Calculated properties

We ran DFT-PBEsol on MnCoPtNi in Pmmm (-2.25% biaxial strain in the (100) plane, other dimensions held) and found that its mean distance to the nearest neighbour is 2.518 Å, its shortest distance from Pt to its first shell of neighbours is 2.518 Å and its longest distance from Pt to its first shell of neighbours is 2.539 Å. When Hg2TeO3 in Pma2 is calculated with PBE+D3(BJ), the mean electron mass is 0.67 m_e. We ran HSE06@PBE on GaAl3O6 in R3 (-1.5% biaxial strain in the (0001) plane) and found that its calculated band gap is 7.35 eV. Experiment gives GaAl3O6 (alloy, R-3c) a band gap of 7.88 eV (film, XPS energy-loss onset). When Zr2TiSnS8 in C2/m (C2/m order with 33% unlike pairs) is calculated with DFT-PBEsol (remark: doubtful: it includes the strain energy of another functional's geometry), the energy relative to the C2/m order with 67% unlike pairs is -21.25 meV/atom. When LaYN2 in C2/m is calculated with WC, the volume is 16.4 Å³/atom. When Sn6O in P-31c is calculated with DFT-PBEsol, the volume is 23.1 Å³/atom. We ran DFT (LDA) on antifluorite Mg2Ge (remark: doubtful: the gap is so narrow that the bands may be crossed or inverted) and found that its calculated band gap is 0.13 eV. In experiments on it, the band gap is 0.54 eV (antifluorite, 298 K). When Al2NAs in P3m1 is calculated with DFT-PBEsol, the energy of formation is -0.54 eV/atom. When rutile HfO2 in P42/mnm (+1.2% biaxial strain in the (001) plane) is calculated with DFT-PBE, the lowest optical phonon at the zone centre (negative if imaginary) is 94.33 cm⁻¹ and the mean electronic relative permittivity is 4.631. When unstrained HfO2 (phase not stated) is measured, the electronic permittivity is 4 (refractive index squared). We ran rev-vdW-DF2 on SnReS2Te2 in Pmn21 and found that its energy of formation is -0.15 eV/atom. When Ag14Co2O9 in P-3 is calculated with DFT-r2SCAN, the largest spin moment on one atom is 2.730 μB. When W2O3S3 in Cmm2 is calculated with DFT-PBE (remark: doubtful: it includes the strain energy of another functional's geometry), the energy of formation is -1.04 eV/atom. We ran WC on TiTaCo6 in P4/mmm (remark: doubtful: it includes the strain energy of another functional's geometry) and found that its energy of formation is -0.25 eV/atom. We ran DFT-PBEsol on Zn2SSe in P-4m2 (+1.5% biaxial strain in the (100) plane) and found that its lowest optical phonon at the zone centre (negative if imaginary) is 72.80 cm⁻¹ and its mean electronic relative permittivity is 6.769. We ran PET-OMat-S (machine-learned potential) on a 2D sheet of In3GaTe4 (+1.5% biaxial strain in its plane) and found that its energy relative to the unstrained cell is 3.098 meV/atom and its mean in-plane stress, positive in tension is 0.785 N/m. When Y2SiGeO7 in Cm is calculated with mBJ (remark: doubtful), the hole mass (harmonic mean over directions) is 3.594 m_e. When NbMo3C2N2 in Pm (-2.4% biaxial strain in the (010) plane, other dimensions held) is calculated with DFT (LDA), the density of states within about 0.2 eV of the Fermi level is 0.248 states/eV per atom, the energy relative to the unstrained cell is 37.60 meV/atom and the mean in-plane stress, positive in tension is -25.76 GPa. We ran SevenNet-0+D3(BJ) (machine-learned potential) on GeSi3O8 in C2/m (+1% biaxial strain in the (100) plane) and found that its energy relative to the unstrained cell is 2.655 meV/atom and its mean in-plane stress, positive in tension is 5.139 GPa. We ran DFT (LDA) on Al2InGa3N3Sb3 in P31m and found that its energy of formation is -0.26 eV/atom. When GeSi2O6 in C2 (-2.4% uniaxial strain along [001]) is calculated with GW (G₀W₀@PBE), the calculated smallest direct gap is 7.904 eV. We ran RPBE on BaPbZr2O6 in Pmm2 (remark: doubtful: it includes the strain energy of another functional's geometry) and found that its energy of formation is -2.70 eV/atom. When Mn2InB2 in Cmmm (+5.4% shear strain between [001] and [100]) is calculated with DFT (LDA), the density of states within about 0.2 eV of the Fermi level is 0.731 states/eV per atom. When AlP in P63mc (on the lattice of AlAs) is calculated with DFT (LDA) (remark: without LO-TO splitting), the top optical phonon is 385 cm-1. We ran DFT-PBEsol on FeRh2Pd in P4mm and found that its net moment is 0.78 μB/atom. We ran DFT (LDA) on Mn2AlB2 MAB phase in Cmmm and found that its density of states within about 0.2 eV of the Fermi level is 0.644 states/eV per atom, its spin polarisation near the Fermi level is 9.83 % and its largest spin moment on one atom is 0.234 μB. Experimentally, it has an ordered moment of 0.71 μB (for Mn, 1.6 K, neutron powder diffraction). When MnCoPdNi in Pmm2 (+4.5% biaxial strain in the (001) plane, other dimensions held) is calculated with DFT-PBE, the density of states within about 0.2 eV of the Fermi level is 0.737 states/eV per atom, the mean Fermi velocity is 3.221 10⁵ m/s, the spin polarisation near the Fermi level is -53.79 % and the largest spin moment on one atom is 3.947 μB. When Cu in Fm-3m is calculated with PW91, the volume is 12.0 Å³/atom. When Cu (Fm-3m) is measured, the volume is 11.81 Å³/atom (diffraction). We ran DFT-PBEsol on In2Ga3P2As3 in Imm2 (-1.5% uniaxial strain along [001]) and found that its hole mass (harmonic mean over directions) is 0.072 m_e, its energy relative to the unstrained cell is 1.187 meV/atom and its uniaxial stress, positive in tension is -1.032 GPa. We ran HSE06@PBE on ZnCdGaAl3O8 in R3m (+1.5% biaxial strain in the (0001) plane) and found that its calculated smallest direct gap is 4.413 eV. We ran PBE+D3(BJ) on Sn2S3Se in P21/m (-1.5% biaxial strain in the (001) plane) and found that its lattice constant a is 6.325 Å, its lattice constant b is 3.657 Å, its lattice constant c is 11.89 Å, its density is 4.984 g/cm³, its mean distance to the nearest neighbour is 2.592 Å and its shortest distance from Se to its first shell of neighbours is 2.685 Å. When HfZr2TiO8 in Cmm2 is calculated with PBE0, the calculated smallest direct gap is 4.979 eV. When PbHgSeTe in R3m (at 1.5 GPa) is calculated with DFT (LDA), the density of states within about 0.2 eV of the Fermi level is 0.295 states/eV per atom and the mean Fermi velocity is 6.670 10⁵ m/s.